{"formula": "B3 BeSe", "case": "+2.4% biaxial strain parallel to (111), zero out-of-plane strain", "xc": "DFT (PBEsol)", "remark": "without LO-TO splitting", "ω_max(Γ) [1/cm]": 492, "experiment": "BeSe (F-43m): highest zone-centre phonon = 501 cm⁻¹ (film, Raman scattering)"}
{"formula": "monoclinic ordered AlP₀.₅Sb₀.₅", "sg": "#8", "xc": "hybrid DFT (HSE06)", "theoretical bandgap [eV]": 1.4}
{"formula": "trigonal Cd₂Hg₄STe₅", "sg": "#156", "case": "+1.5% uniaxial deformation along [1-100]", "xc": "Stillinger-Weber (force field)", "lowest optical phonon frequency at Γ (imaginary shown as negative) [1/cm]": 20.52}
{"formula": "monoclinic TaWCu₂", "sg": "#6", "xc": "WC", "theoretical bandgap [eV]": 0.0}